With PBEsol, we obtain for HfZrW₂N₄ [I4̄m2] (remark: without LO-TO splitting) a highest zone-center phonon of 592 cm⁻¹. Calculations on thortveitite-type scandium pyrosilicate with PBEsol (remark: without LO-TO splitting) yield a highest zone-center phonon of 1136 cm⁻¹. As measured, LuPO4 (I41/amd) has a highest zone-centre phonon of 1067 cm⁻¹ (295 K, micro-Raman). With PBEsol, we obtain for xenotime-type lutetium(III) phosphate (remark: without LO-TO splitting) a highest zone-center phonon of 1041 cm⁻¹. Calculations on Ta₃Ru₂Al [P4/mmm] with PBEsol (remark: without LO-TO splitting) yield a highest zone-center phonon of 290 cm⁻¹. Experimentally, unstrained BP (zinc blende, F-43m) has a highest zone-centre phonon of 794 cm⁻¹ (300 K, Raman scattering). With PBEsol, we obtain for wurtzite boron monophosphide (under biaxial strain of +2% in the (0001) plane, other dimensions fixed) (remark: without LO-TO splitting) a highest zone-center phonon of 781 cm⁻¹. With r2SCAN, we obtain for RuNiGe2 [P4/mmm] (remark: without LO-TO splitting) a highest zone-center phonon of 258 cm⁻¹. In the lab, unstrained KTaO3 (cubic perovskite, Pm-3m) shows a highest zone-centre phonon of 838 cm⁻¹ (232 K, infrared reflectance). Calculations on KTaO3 [Pm-3m] (-4.5% uniaxial strain along [001]) with PBEsol (remark: without LO-TO splitting) yield a highest zone-center phonon of 712 cm⁻¹. With PET-OMAD-S (machine-learned potential), we obtain for zhangpeishanite (BaFCl) (at a pressure of 6 GPa) (remark: without LO-TO splitting) a highest zone-center phonon of 314 cm⁻¹. With GFN1-xTB (tight binding), we obtain for TiSi₃C₄ [P4̄m2] (remark: without LO-TO splitting) a highest zone-center phonon of 767 cm⁻¹. With EAM (force field), we obtain for AgCuAl₂ [R3m] (remark: doubtful: it relaxed to a cell whose proportions differ from the given one's by over 8%; without LO-TO splitting) a highest zone-center phonon of 286 cm⁻¹. Calculations on quicksilver (Hg) [P6/mmm] with r2SCAN (remark: without LO-TO splitting) yield a highest zone-center phonon of 62 cm⁻¹. With PBEsol, we obtain for CaZn₂Sb₂ [P3̄m1] (at a pressure of 3 GPa) (remark: without LO-TO splitting) a highest zone-center phonon of 200 cm⁻¹.